Simulation summary

monoclinic Bi$_{2}$CdS$_{4}$ (space group C2/m) / BEEF-vdW / volume: 26 Å³ per atom
tetragonal CoGa$_{3}$ (space group P4$_{2}$/mnm) / revPBE / volume: 16 Å³ per atom [measured: volume = 15.64 Å³/atom (diffraction)]
CdCl2-type ferrous chloride / BEEF-vdW / volume: 23 Å³ per atom [measured: volume = 21.91 Å³/atom (diffraction)]
alpha-cesium antimony chloride (space group P321) / DFT-HSE06 / volume: 36 Å³ per atom [measured: volume = 33.68 Å³/atom (diffraction)]
orthorhombic Rb$_{2}$AgVS$_{4}$ (space group Fddd) / PBE+U / volume: 30 Å³ per atom [measured: volume = 28.16 Å³/atom (diffraction)]
orthorhombic tin monosulfide (space group Pnma) / DFT-PBE / volume: 26 Å³ per atom [measured: volume = 24.31 Å³/atom (diffraction)]
monoclinic bismuth iron molybdate (space group C2/c) / r²SCAN0 / volume: 14 Å³ per atom
monoclinic chromium(II) sulfide / vdW-DF-cx / volume: 14 Å³ per atom [measured: CrS (P63/mmc): volume = 14.81 Å³/atom (diffraction)]
α-Bi$_{2}$O$_{2}$(SeO$_{3}$) (space group Aem2) / r²SCANh / volume: 16 Å³ per atom [measured: volume = 15.91 Å³/atom (293 K, diffraction)]
Cu2MgSiS4 (space group Pmn21) / DFT-PBE / volume: 19 Å³ per atom [measured: volume = 18.83 Å³/atom (293 K, diffraction)]
orthorhombic rubidium tetrachlorocuprate (space group Cmce) / MS2 / volume: 29 Å³ per atom [measured: volume = 28.70 Å³/atom (diffraction)]
wakefieldite-(Nd) (neodymium vanadate) / r²SCAN0 / volume: 14 Å³ per atom [measured: volume = 14.39 Å³/atom (diffraction)]